When tetragonal Ca2Bi [No. 139] is calculated with r2SCAN+rVV10, the elongation of the equilibrium shape is 1, the flatness of the equilibrium shape is 1.1, the share of the equilibrium shape on its main form of face is 30 %, the mean surface energy of the equilibrium shape is 0.688 J/m², the formation energy of a 5 nm particle is -0.757 eV per atom and the sphericity of the equilibrium shape is 0.93.
We ran DD-RSH-CAM with spin-orbit coupling on BaZnOS [Cmcm] and found that its calculated band gap is 4.2 eV. Experiment gives it a band gap of 3.9 eV (powder, diffuse reflectance).
When a tetragonal CeGeO4(110) slab [No. 88] is calculated with r²SCAN, the surface energy is 1.0 J/m2.
We ran r²SCAN on monoclinic Sc2SeS2 [No. 12] and found that its volume is 22 Å³/atom.
When a monoclinic Tb2PdGe2(20-1) slab [No. 12] is calculated with r²SCAN, the surface energy is 0.9 J/m2.
We ran DD-RSH-CAM with spin-orbit coupling on HfGeO4 [I41/a] and found that its calculated excess of the least direct gap over the band gap by DD-RSH-CAM is 0.05 eV.
When rhombohedral NaInS2 [No. 166] is calculated with HSE06, the calculated least direct gap is 3.05 eV, the calculated band gap with spin-orbit coupling is 2.83 eV, the density is 4.00 g/cm³ and the energy above competing phases is -58 meV/atom. When it is measured, the band gap is 2.3 eV.
We ran r²SCAN on hexagonal PdTl [No. 194] and found that its volume is 22 Å³/atom.
When triclinic Li8NiTa7O24 [No. 1] is calculated with r²SCAN, the formation energy is -2.6 eV/atom.
When tetragonal Ag6ZnGa [No. 123] is calculated with r²SCAN, the density is 9.67 g/cm³, the energy above competing phases is 36 meV/atom, the cohesive energy is 2.68 eV/atom and the states at Fermi level is 0.28 per eV per atom.
When orthorhombic VAs [No. 63] is calculated with r²SCAN, the net magnetic moment is 0.0 μB/atom.
We ran HSE06 on Ba6SrHf(BO3)6 [R-3] and found that its calculated band gap is 6.2 eV.
We ran r²SCAN on orthorhombic MnNi5 [No. 65] and found that its largest atomic moment is 3.53 μB, its magnetisation is 1.24 T, its size of the spin polarisation at Fermi level is 50 % and its lead of parallel spins over the best other order is 54 meV per magnetic atom.
We ran r²SCAN on a cubic HfSb(201) slab [No. 198] and found that its work function is 4.1 eV.
When the point defect v_Al^{0} in orthorhombic La2AlTe [No. 63] is calculated with r²SCAN, the change of the net moment by a vacancy is 0.19 μB.
When the point defect C_i in cubic ordered In1.5Ga0.5O3 [No. 206] is calculated with r2SCAN, against HSE06's band edges, the defect's deepest level, from the nearer band edge is 0.81 eV.